Calculated properties

## zinc-blende HgTe, +0.8% uniaxial strain along [110]
MACE-MPA-0 (machine-learned potential) results
volume: 37.2 Å³ per atom
expt.: unstrained HgTe (F-43m): volume 33.50 Å³/atom (diffraction)

## LaNbO4 [P2/c]
PBE results
volume: 14.0 Å³ per atom
expt.: LaNbO4 (C2/c): volume 13.95 Å³/atom (diffraction)